According to rVV10, rock-salt ThC (Fm-3m, #225) has a lattice constant a of 5.402 Å. In the lab, it shows a = 5.338 Å (NaCl type).

At the GGA-PBE level, rhombohedral RbTbSe2 (R-3m, #166) shows a lattice constant a of 4.259 Å and a lattice constant c of 23.992 Å. In the lab, RbTbSe2 (R-3m) shows a = 4.22, c = 23.631 Å (153 K, diffraction).

According to HSE06+D3, CaCu5-type LaNi5 has a lattice constant a of 4.818 Å and a lattice constant c of 4.063 Å. Experiment gives it a = 5.016, c = 3.983 Å (D2d).

According to RPBE, Nb has a lattice constant a of 3.328 Å. As measured, it has a = 3.3 Å (293 K, X-ray diffraction).

At the SCAN level, MnP-type PtGe (Pnma) shows a lattice constant a of 5.719 Å, a lattice constant b of 3.693 Å and a lattice constant c of 6.076 Å. When PtGe (Pnma) is measured, a = 5.719, b = 3.697, c = 6.084 Å (diffraction, on the paper's own axes).

At the r2SCAN-L level, PrAs (Fm-3m) shows a lattice constant a of 6.089 Å. Experimentally, it has a = 6 Å (NaCl type (B1)).

According to r2SCAN+rVV10, trigonal Mn4Nb2O9 (P-3c1, #165) has a lattice constant a of 5.271 Å and a lattice constant c of 14.228 Å. In experiments on Mn4Nb2O9 (P-3c1), a = 5.329, c = 14.315 Å (diffraction).

According to HSE06+D3, orthorhombic LaNi (Cmcm, #63) has a lattice constant a of 3.730 Å, a lattice constant b of 10.320 Å and a lattice constant c of 4.385 Å. When LaNi (Cmcm) is measured, a = 3.907, b = 10.81, c = 4.396 Å (on the paper's own axes).

According to r2SCAN0, CeVO4 (I41/amd) has a lattice constant a of 7.367 Å and a lattice constant c of 6.474 Å. When it is measured, a = 7.383, c = 6.485 Å (zircon, powder, XRD).

According to B3LYP, iridarsenite (IrAs2) has a lattice constant a of 6.167 Å, a lattice constant b of 6.168 Å, a lattice constant c of 6.258 Å and a cell angle β of 112.69 degrees. In experiments on IrAs2 (P21/c), a = 6.055, b = 6.072, c = 6.159 Å (powder, on the paper's own axes).

At the revPBE level, trigonal Pb5Ge3O11 (P3, #143) shows a lattice constant a of 10.620 Å and a lattice constant c of 11.152 Å. Measurements on Pb5Ge3O11 (P3) find a = 10.19, c = 10.624 Å (ferroelectric, trigonal P3).

At the r2SCANh level, CoF2 (P42/mnm) shows a lattice constant a of 4.665 Å and a lattice constant c of 3.178 Å. In experiments on it, a = 4.695, c = 3.177 Å (rutile).

According to optB86b-vdW, cubic Co3S4 (Fd-3m, #227) has a lattice constant a of 9.246 Å. Measurements on Co3S4 (Fd-3m) find a = 9.399 Å (cubic).

According to GGA-PBE, clathrate-I Ba4Au3Ge20 has a lattice constant a of 10.967 Å. In experiments on it, a = 10.797 Å (clathrate type I, 298 K).

According to PBE+D3, orthorhombic Cs2MgGe3Se8 (P212121, #19) has a lattice constant a of 7.659 Å, a lattice constant b of 12.551 Å and a lattice constant c of 17.765 Å. Experiment gives it a = 7.663, b = 12.724, c = 17.772 Å (293 K, diffraction, on the paper's own axes).

According to PBE+D3, monoclinic CuHg(SeO3)2 (P21/c, #14) has a lattice constant a of 7.634 Å, a lattice constant b of 10.541 Å, a lattice constant c of 7.442 Å and a cell angle β of 94.54 degrees.